Crystal	Space group	Case	Theory	Calculated E_gap [eV]	experiment
AlB₅Sb₆	P6̄m2	-	HSE06 hybrid DFT	0.0	-
C₂SiW	P3m1	ε_biax = +1% in the (0001) plane, all other strains zero	DFT-LDA	0.0	-
YRh3C	Pm-3m	+1.5% uniaxial strain along [111]	DFT-LDA	0.0	-
Cl₂OTi	P4/mmm	-	HSE06 hybrid DFT	2.4	-
Al₂GaInO₆	P6̄m2	P = 6 GPa	HSE06@PBE	3.7	-
C₄HfSi₂Ti	P3m1	-	DFT-LDA	0.9	-
Li₂NbO₆Os	R3	+1.2% (0001) biaxial strain	PBE+rVV10L	0.0	-
HInO₂	Pmn2₁	+3% [001] uniaxial strain	TPSS	2.0	HInO2 (Pmn21): optical gap 3.7 eV (at an unstated temperature, by diffuse reflectance, on a powder)
Al₂As₃In₂P	P1	-	HSEsol	1.6	-
HfPtSi	F4̄3m	-	GW (G0W0@PBE)	1.6	-
GeO₆SnZn₂	R3	ε_biax = +2% in the (0001) plane, all other strains zero	optB88-vdW	1.4	-
N₅Nb₂TaZr₂	R3m	ε_biax = -2.25% in the (0001) plane, all other strains zero	GGA-PBE	0.0	-
wurtzite CSn	-	-	GGA-PBE	0.8	-
HfS₆SnZr	P3m1	-1% (0001) biaxial strain	rev-vdW-DF2	0.7	-
C₂VW	Pmm2	-	optB88-vdW	0.0	-
O₄SiTi	F4̄3m	-	GW (G0W0@PBEsol)	7.3	-
Cl₂KRb	P4/mmm	-	r2SCAN meta-GGA	5.6	-
NbP	I4₁md	+2% [001] uniaxial strain	HSE03	0.0	unstrained NbP (I41md): band gap 0 eV (a metal, no gap)
paraelectric LiNbO3	R-3c	-1% biaxial strain in the (11-20) plane	GGA-PBE	2.5	unstrained LiNbO3 (R3c): optical gap 3.78 eV
NaNi₂	Fd3̄m	-	r2SCAN meta-GGA	0.0	-
Mo₂S₃Se	P3m1	-	r2SCAN+rVV10	0.8	Mo2S3Se (alloy, P63/mmc): optical gap 1.79 eV (1 layer, photoluminescence)
VZn₃	Pm3̄m	-4.5% (001) biaxial strain	DFT-LDA	0.0	-
quartz (O₂Si)	P3₁21	-1% (0001) biaxial strain	HSE06@PBE	7.7	unstrained O2Si (quartz, P3121): band gap 9.0 eV (approximate)
NbS₈W₃	P6̄m2	-1.2% (0001) biaxial strain	revPBE	0.0	-